{"compound": "bcc Sb", "experiment": "Sb (R-3m): bulk modulus = 38.3 GPa (298 K)", "method": "DFT-r2SCAN", "bulk modulus B [GPa]": 65}
{"compound": "ordered In0.25Ga0.25Al0.5Sb", "space_group": "P-4m2, No. 115", "method": "DFT-PBE", "bulk modulus B [GPa]": 45}
{"compound": "rock-salt VN", "space_group": "Fm-3m", "experiment": "VN (Fm-3m): bulk modulus = 267.7 GPa (film, from elastic constants measured by line-focus acoustic microscopy)", "method": "DFT-PBE", "bulk modulus B [GPa]": 315}
{"compound": "A15 Nb3Si", "space_group": "Pm-3n", "method": "PET-OMat-S (machine-learned potential)", "bulk modulus B [GPa]": 173}